According to WC, Mn2Pd3AgAu5 (Cm) has a DOS within ~0.4 eV of EF of 0.373 states/eV per atom, a spin polarization near EF of -24.21 % and a maximum local spin moment of 4.120 μB. According to vdW-DF2, ordered Sr0.5Ca1.5Pd2CuGe3 (Cm, #8) has a DOS within ~0.4 eV of EF of 0.550 states/eV per atom. According to HSE06, an I dopant on a S site (I(S)) in CSV2 (R-3m, #166) (1-in-7 replacement) has a DOS within ~0.4 eV of EF of 0.384 states/eV per atom. At the PBEsol level, AlFe3Y2 (P63/mmc, #194) shows a DOS within ~0.4 eV of EF of 0.989 states/eV per atom, a spin polarization near EF of -28.59 %, a shear modulus (VRH average) of 45.26 GPa, an isotropic Young's modulus in the Voigt–Reuss–Hill (VRH) scheme of 119.4 GPa, a C11 of 182.7 GPa and a C12 of 76.84 GPa. According to MS0, ordered Hf0.25Zr0.75Bi (Pmmn, #59) has a DOS within ~0.4 eV of EF of 0.578 states/eV per atom. According to rev-vdW-DF2, a neutral P vacancy in Nb2CP (P63/mmc) (32-atom cell) has a DOS within ~0.4 eV of EF of 0.375 states/eV per atom. At the WC level, a Sr dopant on a Ca site (SrCa) in C2CaCoFe (I-4m2, #119) (1-in-5 replacement) shows a DOS within ~0.4 eV of EF of 0.422 states/eV per atom. At the optB88-vdW level, Cu substituting for Ag in ZrNi4Ag (F-43m) (1 in 4) shows a DOS within ~0.4 eV of EF of 0.746 states/eV per atom. According to r²SCAN+rVV10, Co substituting for Fe in FeZnSn2O6 (R3) (1 in 4) (remark: doubtful: the cells may differ in a second way, such as a distortion that only some of them made, so their differences needn't come from the stated change) has a DOS within ~0.4 eV of EF of 0.121 states/eV per atom, a spin polarization near EF of -90.48 %, a total magnetization of the cell of 15.22 μB and a maximum local spin moment of 3.556 μB. At the r²SCAN level, neutral antisite Ni on the Mg sublattice (NiMg) in MgNiPt2 (P4/mmm, #123) (32 atoms per supercell) shows a DOS within ~0.4 eV of EF of 0.671 states/eV per atom, a spin polarization near EF of -44.28 %, a total magnetization of the cell of 10.52 μB and a maximum local spin moment of 0.997 μB. According to PBEsol, La2Ru2CGe2 (C2/m) has a DOS within ~0.4 eV of EF of 0.514 states/eV per atom. According to HSEsol, Mn4NbW (F-43m, #216) has a DOS within ~0.4 eV of EF of 0.687 states/eV per atom, a spin polarization near EF of 54.65 % and a maximum local spin moment of 3.758 μB. At the M06-SX level, a neutral Pt monovacancy (VPt) in AlCuPt2 (I4/mmm, #139) (32 atoms per supercell) shows a DOS within ~0.4 eV of EF of 0.163 states/eV per atom. At the TM level, AgIrRu6 (P4/mmm, #123) shows a DOS within ~0.4 eV of EF of 1.178 states/eV per atom. According to r²SCAN, a neutral Zr vacancy in Sc2ZrS3 (P63/mmc) (36-atom cell) has a DOS within ~0.4 eV of EF of 0.480 states/eV per atom. At the HSE12s level, Si substituting for Ge in TaGe (P213) (1 in 16) shows a DOS within ~0.4 eV of EF of 0.271 states/eV per atom. According to HSE06, a Ga dopant on a Si site (GaSi) (site 2 of 4) in NiPd3Si4 (Pm, #6) (1-in-16 replacement) has a DOS within ~0.4 eV of EF of 0.219 states/eV per atom. At the PBEsol level, a neutral La monovacancy (VLa) (site 2 of 3) in As4BiLa5 (R-3m, #166) (40 atoms per supercell) shows a DOS within ~0.4 eV of EF of 0.377 states/eV per atom. At the r²SCAN+SOC level, Al11Hf6HgNb12 (Amm2, #38) shows a DOS within ~0.4 eV of EF of 0.671 states/eV per atom. At the rev-vdW-DF2 level, LaRh3 (C2/m, #12) shows a DOS within ~0.4 eV of EF of 1.011 states/eV per atom. At the r²SCAN level, HfNiSi3Ti (Pm, #6) shows a DOS within ~0.4 eV of EF of 0.632 states/eV per atom. At the optB88-vdW level, IrO4W (Cmmm, #65) shows a DOS within ~0.4 eV of EF of 0.304 states/eV per atom. According to r²SCAN, an Ag dopant on a Pt site (AgPt) (site 2 of 4) in PdPt9Ti2 (P4/mmm, #123) (1-in-18 replacement) has a DOS within ~0.4 eV of EF of 0.653 states/eV per atom. At the LDA level, a Cd dopant on an Ag site (CdAg) (site 3 of 3) in AgCu (R-3m, #166) (20% Cd substitution) shows a DOS within ~0.4 eV of EF of 0.285 states/eV per atom. According to HSE06, GdNiO3 (R-3c, #167) has a DOS within ~0.4 eV of EF of 0.090 states/eV per atom, a spin polarization near EF of 100 % and a maximum local spin moment of 6.940 μB. According to r²SCAN+SOC, a neutral Ti vacancy (site 4 of 4) in ZrTi4VN6 (P1) (36-atom cell) has a DOS within ~0.4 eV of EF of 0.336 states/eV per atom. According to r²SCAN+rVV10, AlB2-type B2Mn (remark: not the ground state) has a DOS within ~0.4 eV of EF of 0.409 states/eV per atom, a spin polarization near EF of 36.81 % and a maximum local spin moment of 2.826 μB. In experiments on B2Mn (P6/mmm), the ordered moment is 2.6 μB (powder, for Mn, neutron diffraction). At the r²SCAN+rVV10 level, a neutral Mg vacancy in MgCoB (P4/nmm) (24-atom cell) shows a DOS within ~0.4 eV of EF of 0.350 states/eV per atom. According to BEEF-vdW, neutral antisite Co on the Si sublattice (CoSi) (site 2 of 3) in Ca2CoPt3Si4 (P-4m2, #115) (30 atoms per supercell) has a DOS within ~0.4 eV of EF of 0.571 states/eV per atom, a spin polarization near EF of -6.18 % and a maximum local spin moment of 1.491 μB. At the SOGGA level, an As dopant on a Si site (AsSi) (site 3 of 3) in InLa2Pt3Si4 (C222, #21) (1-in-12 replacement) shows a DOS within ~0.4 eV of EF of 0.295 states/eV per atom. According to PBEsol, a neutral N monovacancy (VN) (site 2 of 4) in MoN3Zr2 (C2/m, #12) (36 atoms per supercell) has a DOS within ~0.4 eV of EF of 0.343 states/eV per atom. At the vdW-DF-cx level, a neutral S vacancy (next to 1 V and 2 W) in NbWV2S8 (Pmm2) (24-atom cell) shows a DOS within ~0.4 eV of EF of 0.535 states/eV per atom, a spin polarization near EF of -5.35 %, a total magnetization of the cell of 3.792 μB and a maximum local spin moment of 1.028 μB.